DFT results

Q: What does LAK give for Sr₂(VO)₃(SeO₃)₅ (space group Pnma)?
A: The mean atomic volume is 14.8 Å³ per atom.
When it is measured, the volume is 14.57 Å³/atom (293 K, diffraction).

Q: What does HSE06 with spin-orbit coupling give for beta-germanium disulfide (space group P2₁/c) (r2SCAN+rVV10 optimized structure)?
A: The calculated smallest direct band-gap energy E_g,dir is 3.47 eV.

Task: estimate the vdW-DF2 result for B2 NiGa (space group Pm-3m).
Answer: formation energy from the elements -0.12 eV per atom
Measurements on NiGa (Pm-3m) find a formation enthalpy of -89.81 kJ/mol, or -0.4654 eV/atom (powder, 298 K, direct synthesis calorimetry).

Task: estimate the revTPSS result for sillenite-type Bi₁₂GeO₂₀.
Answer: calculated smallest direct band-gap energy E_g,dir 2.80 eV

Task: estimate the PBE+U result for chalcopyrite copper iron sulfide (remark: the same as without the splitting, since it is a metal in PBE+U).
Answer: highest Γ-point phonon frequency including LO-TO splitting 317 1/cm

Q: What does GGA-PBEsol give for olivine-type Cd2GeO4 (space group Pnma)?
A: The mean atomic volume is 13.7 Å³ per atom.
In the lab, it shows a volume of 13.54 Å³/atom (diffraction).

Task: estimate the PBE+U result for perovskite potassium nickel trifluoride (space group Pm3̄m).
Answer: spin magnetic moment of Ni 1.75 μB
When it is measured, the ordered moment is 2.2 μB (perovskite, for Ni).

Q: What does vdW-DF-cx give for ferrite (iron)?
A: The mean atomic volume is 10.9 Å³ per atom.
In experiments on it, the volume is 11.70 Å³/atom (8 K, diffraction).